1. Al5W2Ti (P4/mmm), neutral Al-on-W antisite defect (next to 12 Al), 32-atom cell, chemical potentials of the pure elements: GGA-PBEsol E_form 0.28 eV
2. SnGe6Si9 (Pm), P substituting for Si (site 1 of 9), 1 in 18: HSE theoretical HOMO-LUMO gap 0.000 eV
3. LaTa3O9 (Pnma), neutral La interstitial, 52-atom cell, from the pure elements: r²SCAN E_form 0.25 eV
4. Au3Ni (I4/mmm), Pd atom occupying an Au lattice site (site 3 of 3), x_Pd = 16.7%: mBEEF DOS near EF (about ±0.4 eV) 1.189 states/eV per atom
5. PtCuSrGe2 (I-4m2), Bi atom occupying a Ge lattice site, substituted fraction x = 1/10: HSE substitutional energy -0.09 eV
6. TiCa6O8 (Fm-3m), N atom occupying an O lattice site (5-fold site), x_N = 6.25%: GGA-PBEsol (remark: doubtful: two programs disagree under PBEsol) largest single-site spin moment (m_max) 0.482 Bohr magnetons
7. YbNi4As2 (P42/mnm), (001) surface, 3.7 Å film: GGA-PBEsol theoretical bandgap energy 0.00 eV [experiment: bulk YbNi4As2 (P42/mnm): band gap = 0 eV (a metal, no gap)]
8. RhPtNi2 (P4mm): PET-OMat-S (machine-learned potential) ΔEf 0.01 eV/atom
9. (110)-oriented InCuTiMg surface (P4mm), d_slab = 8.5 Å: HSE work function Φ 4.01 eV
10. TiBaF6, slab model of the (11-20) surface, thickness ≈ 7 Å: mBEEF theoretical minimum direct band gap 5.396 eV
11. Al3CoY3Si2 (P31m), neutral Co-on-Si antisite defect, 27-atom cell, chemical potentials of the pure elements: vdW-DF-cx (remark: doubtful: it includes the strain energy of another functional's geometry) E_form 1.50 eV
12. (010)-oriented Zn2MgTe3 surface (Cmc2_1), d_slab = 11.4 Å: PET-OMat-S (machine-learned potential) surface energy σ 0.29 J/m2
13. CrCaP2O7 (P-1), neutral Ca vacancy, simulation box of 44 atoms: PBEsol+DMFT (remark: not the ground state) maximum dynamically screened moment of a d shell in the paramagnetic state 3.926 Bohr magnetons, max. d-shell μ_inst 3.974 Bohr magnetons
14. Mo8P5 (Pm), neutral Mo vacancy (site 5 of 8), simulation box of 26 atoms: r²SCAN DOS near EF (about ±0.4 eV) 0.560 states/eV per atom
15. (101)-oriented Al8Rh surface (I4/mmm), d_slab = 10.7 Å: HSEsol theoretical bandgap energy 0.00 eV
16. AuScBaS3 (P2_1/m): HSE theoretical minimum direct band gap 1.034 eV
17. MoRhPt (I4mm), (110) surface, 3.9 Å film: r²SCAN DOS near EF (about ±0.2 eV) 1.007 states/eV per atom
18. ordered In0.75Ga0.25P (Pm), Ge atom occupying a P lattice site (site 3 of 4), substituted fraction x = 1/16: r²SCAN+D3(BJ) theoretical max. energy gap near EF 0.804 eV, theoretical HOMO-LUMO gap 0.000 eV [experiment: In0.75Ga0.25P (P63mc): band gap = 1.6 eV (nanostructure, 10 K, photoluminescence assigned to band-to-band emission)]
19. (010)-oriented VNb2Se4 surface (C2/m), d_slab = 3.4 Å: GGA-PBEsol (remark: not the ground state) theoretical bandgap energy 0.00 eV
20. U2Ru2Sn (P4/mbm), (100) surface, 11.2 Å film: r²SCAN+SOC DOS near EF (about ±0.2 eV) 1.967 states/eV per atom
21. B2 OsSi, neutral Si vacancy, simulation box of 32 atoms: r²SCAN average outward breathing displacement of the defect's nearest neighbours 0.053 Å, maximum host-atom displacement 0.088 Å
22. BaPdGe2 (R-3m): GGA-PBEsol ΔEf -0.68 eV/atom
23. InLaCa2Se2S2 (P2/m): MS1 (remark: doubtful: the gap is so narrow that the bands may be inverted) average electron effective mass 0.60 m₀
24. (110)-oriented NiCoAs surface (F-43m), d_slab = 3.8 Å: HSE theoretical bandgap energy 0.00 eV